Crystal & Space group & Case & Theory & Incompressibility [GPa] & measured \\
\hline
PbSnS3 & Pnma & - & r2SCAN+rVV10 & 36 & - \\
Mn3Ga2Si4 & Cmcm, No. 63 & - & r2SCAN & 126 & - \\
Cr2CoP3 & Pnma, No. 62 & - & r2SCAN & 74 & - \\
Mn2HfO6 & P-31m & - & r2SCAN+U & 237 & - \\
CoPtSi & Pnma, No. 62 & - & r2SCAN & 209 & - \\
CrTiO4 & I41md & - & r2SCAN+U & 241 & - \\
marcasite-type NiSe2 & Pnnm & - & r2SCAN & 78 & - \\
W2B & Fddd, No. 70 & - & r2SCAN & 347 & - \\
SrAcFeTaO6 & P-1, No. 2 & - & r2SCAN+U & 147 & - \\
Mn3Fe2Ge & P2/c, No. 13 & - & r2SCAN & 108 & - \\
Mn3NiSi4 & P21, No. 4 & - & r2SCAN & 171 & - \\
Y3ScP4 & Pm-3m, No. 221 & - & r2SCAN & 92 & - \\
V3BC2 & Cmcm, No. 63 & - & r2SCAN & 294 & - \\
Co3(AsO4)2 & Cmce, No. 64 & - & r2SCAN+U & 139 & - \\
Lu4Cu4Mn3FeSc4O20 & Cm, No. 8 & - & r2SCAN+U & 158 & - \\
KTl8YTe6 & I4/m, No. 87 & - & r2SCAN+rVV10 & 24 & - \\
CaLaNi6Cu4 & P6/mmm, No. 191 & - & PBEsol & 137 & - \\
La3Ru & Pnma & - & r2SCAN & 38 & - \\
Sr2FeTi2N5 & Immm & - & r2SCAN & 160 & - \\
K4Fe12O19(OH)2 & C2/m, No. 12 & - & r2SCAN+U & 106 & - \\
TiVSiO5 & C2/c, No. 15 & - & r2SCAN+U & 185 & - \\
wurtzite BP & - & - & r2SCAN & 170 & BP (zinc blende, F-43m): bulk modulus = 174 GPa (powder, 300 K, XRD in diamond anvil cell) \\
LaScSb & I4/mmm & no spin & r2SCAN+rVV10 & 68 & - \\
Ca3RuO6 & R-3, No. 148 & - & r2SCAN & 115 & - \\